filled skutterudite CeOs$_4$P$_{12}$ by BLYP => lattice constant a 8.270 Å [expt.: a = 8.063 Å (filled skutterudite, LaFe4P12 type)]
antifluorite sodium oxide by HSE06 hybrid DFT => lattice constant a 5.519 Å [expt.: a = 5.55 Å (fluorite, X-ray diffraction)]
Na$_3$VB$_6$O$_{13}$ (P2$_1$2$_1$2$_1$, no. 19) by rev-vdW-DF2 => lattice constant a 7.674 Å, lattice constant b 10.236 Å, lattice constant c 12.499 Å [expt.: a = 7.736, b = 10.188, c = 12.57 Å (273 K, diffraction, on the paper's own axes)]
tolbachite (CuCl2) (C2/m) by BEEF-vdW => lattice constant a 7.806 Å, lattice constant b 3.341 Å, lattice constant c 7.287 Å, cell angle β 125.20 degrees [expt.: a = 6.799, b = 3.294, c = 6.772 Å (monoclinic layered, 2.55 K, neutron powder diffraction, on the paper's own axes)]